orthorhombic PtK₂S₂ [Immm, orthorhombic] | PBE | volume 25.0 Å³/atom; vs measured: volume = 23.82 Å³/atom (diffraction)
rhombohedral FeF₃ | r²SCAN+rVV10 | volume 12.1 Å³/atom; vs measured: volume = 12.98 Å³/atom (diffraction)
hexagonal W₃VC₃ [P6₃mc, hexagonal], spin-restricted | r2SCAN | volume 10.8 Å³/atom
U5ON3 [P3m1] | r2SCAN | volume 14.9 Å³/atom
SrLaFe2O6 [R-3] | r²SCAN+U | volume 11.8 Å³/atom
AcCl2F [P63/mmc] | r2SCAN | volume 26.4 Å³/atom
RhPtAs [Pnma] | r2SCAN | volume 15.5 Å³/atom
trigonal CeLi₂As₂ [P-3m1, trigonal] | r2SCAN | volume 21.6 Å³/atom